DFT results

Cd3SSe2 (Immm) by DFT-PBE -> calculated energy band gap 0.0 eV
AlNi (P-6m2) by PET-OMat-S (machine-learned potential) -> formation energy per atom -0.5 eV/atom; vs lab value: AlNi (β′, Pm-3m): formation enthalpy = -118 kJ/mol, or -0.611 eV/atom (298 K)
Sb2Te3 (Immm) by PET-MAD-S 1.6 (machine-learned potential) -> volume per atom 32 A^3/atom; vs lab value: Sb2Te3 (R-3m): volume = 31.97 Å³/atom (302 K, diffraction)
ordered Ge0.1875Si0.8125 (Pm), -0.75% isotropic strain within the (001) plane by GFN1-xTB (tight binding) -> calculated energy band gap 0.3 eV
Cu2CoTi (P4mm) by DFT (LDA) -> calculated energy band gap 0.0 eV
beta-Ni4Mo by DFT-PBE -> calculated energy band gap 0.0 eV; vs lab value: band gap = 0 eV (metallic, no gap)
SnSi2Ge3 (Cc), +0.75% isotropic strain within the (001) plane by DFT-PBE -> volume per atom 25 A^3/atom
Fe2IrPd (P4/mmm), +1.6% biaxial strain in the (001) plane by revPBE (remark: doubtful: the average over energy may be far from the value at the Fermi level itself, and can even change the other way) -> average DOS within approximately ±0.4 eV of the Fermi level 0.759 states/eV per atom
thiospinel Ti2CuS4 (Fd-3m) by GFN1-xTB (tight binding) -> volume per atom 18 A^3/atom; vs lab value: volume = 17.89 Å³/atom (293 K, diffraction)
MnCuTe2 (P4/mmm) by DFT-PBE -> calculated energy band gap 0.0 eV
CdCl2 (R-3m), +2% isotropic strain within the (0001) plane by PBE+D3(BJ) -> volume per atom 26 A^3/atom; vs lab value: unstrained CdCl2 (R-3m): volume = 24.94 Å³/atom (diffraction)
Zn3CuNi2 (P4/mmm), (110) biaxial strain, ε∥ = +2%, ε⊥ = 0 by PET-OMat-S (machine-learned potential) -> elastic strain energy 8.432 meV atom⁻¹, average in-plane stress (tensile positive) 5.183 GPa
LuYTa2O8 (C2) by DFT-PBEsol (remark: without LO-TO splitting) -> highest Γ-point phonon frequency 807 cm⁻¹
SnH (P42/mmc) by DFT-PBE -> formation energy per atom 0.4 eV/atom
β-NaS (P63/mmc), +1.5% biaxial strain in the (11-20) plane by DFT-PBEsol -> unit cell dimension a 4.496 Å, unit-cell edge length c 10.19 Å, ρ 2.076 g/cc, average nearest-neighbor distance ⟨dNN⟩ 2.517 Å, shortest bond length from S to its first coordination sphere 2.160 Å, distance from sulfur to the furthest atom in its first coordination sphere 2.160 Å; vs lab value: unstrained NaS (β, Li2O2 type, P63/mmc): density = 2.05 g/cm³; unstrained NaS (P63/mmc): a = 4.494, c = 10.228 Å (X-ray rotation and powder photographs)
ordered AlAs0.5P0.5 (P-4m2) by GFN1-xTB (tight binding) -> volume per atom 21 A^3/atom
ordered In0.5Al0.5N (R3m) by DFT-PBE -> effective mass of electrons 0.11 mₑ
Co3RuSi4 (R3), uniaxially strained by +1% along [1-100] by revPBE -> total magnetic moment per atom 0.1 μB/atom
cristobalite-type BPO4 by PBEsol+D3(BJ) (remark: doubtful) -> hole effective mass mh* harmonically averaged over directions 2.329 mₑ
Pb4HfGe5 (I-4) by DFT-PBEsol -> average DOS within approximately ±0.2 eV of the Fermi level 0.155 states/eV per atom
CuBiTe2 (P-4m2) by SevenNet-0 (machine-learned potential) -> formation energy per atom -0.1 eV/atom; vs lab value: CuBiTe2 (phase not stated): formation enthalpy = -61.3 kJ/mol (298 K, EMF)
Mg4SSeTe2 (P-42m), +1% biaxial strain in the (001) plane by DFT (LDA) -> elastic strain energy 0.624 meV atom⁻¹, average in-plane stress (tensile positive) 0.370 GPa
AlPtGd (Pnma) by PBE+U -> unit cell dimension a 7.039 Å, lattice parameter b 4.444 Å, unit-cell edge length c 7.796 Å
Ta2Nb3N5 (C2/m) by DFT (LDA) -> average DOS within approximately ±0.2 eV of the Fermi level 0.365 states/eV per atom
Ti5Ge3 (P63/mcm), (11-20) biaxial strain, ε∥ = -3%, ε⊥ = 0 by DFT-PBEsol -> average nearest-neighbor distance ⟨dNN⟩ 2.515 Å, shortest bond length from Ge to its first coordination sphere 2.507 Å, distance from germanium to the furthest atom in its first coordination sphere 3.004 Å
WTaO4 (P-421m) by PET-OMat-S (machine-learned potential) (remark: doubtful: it relaxed to a cell whose proportions differ from the given one's by over 8%) -> volume per atom 13 A^3/atom
AlInCu2O4 (P-3m1) by rev-vdW-DF2+U (remark: doubtful) -> hole effective mass mh* harmonically averaged over directions 2.507 mₑ
SnHfSi2O8 (I-4m2), shear strain of +1.5% between the [100] and [001] directions by SevenNet-0 (machine-learned potential) -> elastic strain energy 0.650 meV atom⁻¹, shearing stress 1.253 GPa
HfZrO4 (Pban) by SevenNet-0 (machine-learned potential) -> formation energy per atom -3.4 eV/atom
gamma-Si3N4 (Fd-3m), -2.4% biaxial strain in the (001) plane by DFT-PBEsol -> calculated energy band gap 3.2 eV; vs lab value: unstrained Si3N4 (Fd-3m): band gap = 5.05 eV
PbF2 (Fm-3m), started as fluorite by PET-MAD-S 1.6 (machine-learned potential) -> formation energy per atom -2.6 eV/atom; vs lab value: formation enthalpy = -161.6 kcal/mol (β, 298 K)
Ni3Pt3Fe2 (Pmm2), (001) biaxial strain, ε∥ = +2.4%, ε⊥ = 0 by PET-OMat-S (machine-learned potential) -> elastic strain energy 19.43 meV atom⁻¹, average in-plane stress (tensile positive) 9.596 GPa